Sc-Ni-Zn compound ScNi2Zn3 (P6/mmm, #191) by r2SCAN => net spin moment 0.0 μB per atom
K9Rh2O9 (potassium rhodium oxide) (C2/m, #12) by r2SCAN => computed min. direct gap 0.30 eV
LiAlO2 (lithium aluminum oxide) (P6_3mc, #186) by r2SCAN => mean atomic volume 8 Å³/atom; vs expt.: LiAlO2 (P41212): volume 10.43 Å³/atom (345 K, diffraction)
Y-Co-Ni compound YCo4Ni (P6/mmm, #191) by r2SCAN => enthalpy of formation -0.1 eV per atom